TaPtSe$_{2}$Te$_{2}$ (Pm, #6) by PBE → density of states within about 0.2 eV of the Fermi level 0.582 states/eV per atom
Cr$_{3}$SnO$_{8}$ (C2/m, #12), 6 GPa by PBEsol → volume 9.8 Å³/atom
Cu$_{2}$Sc$_{3}$GaO$_{8}$ (R$\bar{3}$m, #166), (11$\bar{2}$0) biaxial strain, ε = +1.5% by MACE-MPA-0 (machine-learned potential) → energy relative to the unstrained cell 3.938 meV/atom, mean in-plane stress, positive in tension 3.535 GPa
SiAl6 (C2/m), on the lattice of GaAl6 by PBEsol (remark: doubtful: the k-mesh, or the interpolation on it, may be too coarse) → density of states within about 0.2 eV of the Fermi level 0.400 states/eV per atom
Nb$_{2}$O$_{5}$ (I4/mmm, #139) by PBEsol (remark: doubtful) → volume 18.7 Å³/atom; vs experiment: Nb2O5 (C2/c): volume = 11.91 Å³/atom (diffraction)
ZrSi$_{2}$Nb$_{2}$N$_{5}$ (R3m, #160) by PET-OMAD-S (machine-learned potential) → elastic constant C11 395.8 GPa, elastic constant C12 216.0 GPa, elastic constant C13 153.9 GPa, elastic constant C33 372.6 GPa, elastic constant C44 -319.5 GPa
ZrSe$_{2}$, freestanding sheet by PBEsol → mean in-plane Young's modulus of the sheet 65.90 N/m
NbWAl10 (P312) by PET-OMat-S (machine-learned potential) → lowest optical phonon at the zone centre (negative if imaginary) 134.5 cm⁻¹
Ag3Zn3AlSn (Pm) by r²SCAN (remark: doubtful) → density of states within about 0.2 eV of the Fermi level 0.260 states/eV per atom
TiNb$_{2}$N$_{3}$ (P$\bar{3}$m1, #164) by PBEsol → volume 10.1 Å³/atom
Y$_{2}$Mn$_{2}$N$_{3}$Cl$_{3}$ (P$\bar{6}$m2, #187) by PBE → lattice constant a 3.734 Å, lattice constant c 14.99 Å, density 3.999 g/cm³, mean distance to the nearest neighbour 2.269 Å
PtNiAl$_{3}$ (P3m1, #156), (0001) biaxial strain, ε = +2% by PBE → calculated band gap 0.00 eV